Computed values

Crystal, Space group, Functional, Remark, Compression modulus [GPa], measured
L12 TiPt3, Pm-3m, optB88-vdW, -, 237, -
K2WCl6, "Fm-3m, cubic", DFT-PBE, -, 13, -
Ga4TeSeS2, "P3m1, trigonal", PBE+D3(BJ), -, 32, -
Ta5W2C7, R-3m, PET-OMat-S (machine-learned potential), -, 323, -
Ge3Si7, "R3m, rhombohedral", GFN1-xTB (tight binding), -, 81, -
GaAlNSb, "Pmc2_1, orthorhombic", MACE-MPA-0 (machine-learned potential), doubtful: it relaxed to a cell whose proportions differ from the given one's by over 8%, 80, -
In5NAs4, R3m, MACE-MPA-0 (machine-learned potential), -, 59, -
2H-Ge, -, DFT-PBEsol, -, 67, "Ge (diamond structure, Fd-3m): bulk modulus 77 GPa (single crystal)"
In2SbAs, P-4m2, DFT-PBEsol, -, 49, -
CoPt2Si6, "P-3m1, trigonal", SevenNet-l3i5 (machine-learned potential), -, 146, -
AlN, Fm-3m, DFT-PBE, -, 252, "bulk modulus 295 GPa (powder, diamond anvil cell equation of state)"
MgAl2O4 spinel, -, rigid-ion Morse (force field), -, 210, "bulk modulus 195 GPa (spinel, isothermal)"